DFT results

crystal & symmetry & system & theory & remark & result & observed \\
\hline
hexagonal HfMoCN & P-6 & - & MACE-MPA-0 (machine-learned potential) & - & formation enthalpy -0.56 eV per atom & - \\
orthorhombic cadmium indium sulfide & Fmm2 & - & DFT-r2SCAN & - & theoretical density 4.302 g/cc; avg. NN distance rNN 2.492 Å & CdIn2S4 (cadmoindite, Fd-3m): density 4.85 g/cm³ \\
orthorhombic TlGaSeTe & Fmmm & -0.8% axial strain in the [100] direction & DFT-PBEsol & - & atomic volume 27.4 Å^3/atom & - \\
orthorhombic Ga3P2As & Imm2 & - & DFT-r2SCAN & - & atomic volume 21.0 Å^3/atom & - \\
cubic MnFe & Pm-3m & - & DFT (LDA) & - & density of states N(E) averaged over approximately EF ± 0.2 eV 1.167 states/eV per atom; Fermi-surface average of vF 3.047 10⁵ m/s; spin polarisation near the Fermi level 52.07 %; largest atomic spin magnetic moment 1.559 Bohr magnetons & - \\
hexagonal indium monotelluride & P6_3/mmc & (0001) biaxial strain, ε∥ = -3.6%, ε⊥ = 0 & DFT-HSE06 & - & calculated band gap Eg 0.76 eV & InTe (P63/mmc): band gap 2.1 eV (film, 1 layer, scanning tunnelling spectroscopy) \\
monoclinic LaAlNb2O8 & C2 & - & SevenNet-l3i5 (machine-learned potential) & - & formation enthalpy -2.76 eV per atom & - \\
trigonal PdAu3Sn & P3m1 & -2.25% biaxial strain parallel to (0001) & RPBE+SOC & - & density of states N(E) averaged over approximately EF ± 0.2 eV 0.435 states/eV per atom & - \\
monoclinic BaGa2As2 & P2_1/c & (010) biaxial strain, ε∥ = -4.5%, ε⊥ = 0 & PET-OMAD-S (machine-learned potential) & - & ΔE vs. the undeformed cell 36.59 meV atom⁻¹; mean biaxial stress (tension positive) -5.698 GPa & - \\
RbGd3F10 & Fm-3m & - & PBE+U & - & formation enthalpy -4.24 eV per atom & - \\
tantalum ditelluride & - & 2D slab & DFT-r2SCAN & - & calculated band gap Eg 0.00 eV & - \\
orthorhombic Ta3VS10 & Amm2 & - & DFT-PBEsol & doubtful & CBM effective mass 2.11 m₀ & - \\
hexagonal GaBNP & P-6m2 & under 1 GPa & PBE+D3(BJ) & - & cell parameter a 3.196 Å; c-axis length 6.721 Å; theoretical density 3.506 g/cc; avg. NN distance rNN 1.845 Å; average distance from the Ga site to its 3 nearest neighbors 1.845 Å & - \\
trigonal LaYGa2O6 & P-3m1 & - & DFT-r2SCAN & - & CBM effective mass 0.38 m₀ & - \\
rhombohedral Bi8Te9 & R-3m & (0001) biaxial strain, ε∥ = +2%, ε⊥ = 0 & rVV10 & - & ΔE vs. the undeformed cell 7.613 meV atom⁻¹; mean biaxial stress (tension positive) 1.612 GPa & - \\
trigonal YScInN3 & P3m1 & - & DFT-PBE & - & bulk modulus B0 169 GPa & - \\
In3PAsSb & P3m1 & - & DFT-PBEsol & - & atomic volume 29.3 Å^3/atom & - \\
YIn2AlO6 & R3 & +0.8% uniaxial strain along [0001] & MACE-MPA-0+D3(BJ) (machine-learned potential) & - & ΔE vs. the undeformed cell 0.464 meV atom⁻¹; longitudinal stress in uniaxial tension (+) or compression (−) 1.527 GPa & - \\
rhombohedral YSc3GaN5 & R3m & - & DFT (LDA) & - & formation enthalpy -1.89 eV per atom & - \\
chalcopyrite lithium gallium telluride & - & - & DFT-PBE & - & CBM effective mass 0.24 m₀ & - \\
tetragonal BaPbSn2O6 & P4/mmm & -2% axial strain in the [110] direction & HSE06@PBE & - & calculated band gap Eg 2.45 eV & - \\
monoclinic ordered Sn0.5Ge0.5Se0.75Te0.25 & Pm & +1.12% shear, axes [010] and [001] & GW (G0W0@PBE) & - & calculated band gap Eg 0.81 eV & - \\
trigonal HfPtVTe6 & P3m1 & - & DFT (LDA) & doubtful: it includes the strain energy of another functional's geometry & formation enthalpy -0.47 eV per atom & - \\
tetragonal Ti2ZrCN2 & I4/mmm & -1.5% biaxial strain parallel to (110) & DFT-r2SCAN & - & lattice strain perpendicular to the (110) planes 0.737 % & - \\
orthorhombic sodium metasilicate & Cmc2_1 & -1.2% biaxial strain parallel to (010) & revPBE & doubtful & harmonic average of the effective mass of holes over crystal directions 3.293 m₀ & - \\
orthorhombic RuCu & Cmmm & - & PET-OMat-S (machine-learned potential) & without LO-TO splitting & highest phonon wavenumber at q = 0 (without LO–TO splitting) 242 1/cm & - \\
rutile hafnia & - & - & DFT-r2SCAN & - & atomic volume 12.4 Å^3/atom & HfO2 (P21/c): volume 11.53 Å³/atom (diffraction) \\
cubic Ca2NiWO6 & Fm-3m & - & DFT-PBE & doubtful & harmonic average of the effective mass of holes over crystal directions 0.689 m₀ & - \\
orthorhombic ordered BaFe2S1.5Se1.5 & Amm2 & +3% shear, axes [010] and [001] & SevenNet-l3i5 (machine-learned potential) & - & ΔE vs. the undeformed cell 0.473 meV atom⁻¹; τ 0.249 GPa & - \\
trigonal ordered Hg0.5Zn0.5Se & P3m1 & - & DFT-PBE & without LO-TO splitting & highest phonon wavenumber at q = 0 (without LO–TO splitting) 193 1/cm & - \\
tetragonal Al2Au & I4/mcm & +2.25% biaxial strain parallel to (110) & DFT-PBE & - & density of states N(E) averaged over approximately EF ± 0.2 eV 0.357 states/eV per atom & - \\
wurtzite InAs & P63mc & - & DFT-r2SCAN & - & atomic volume 28.5 Å^3/atom & InAs (F-43m): volume 27.79 Å³/atom (diffraction) \\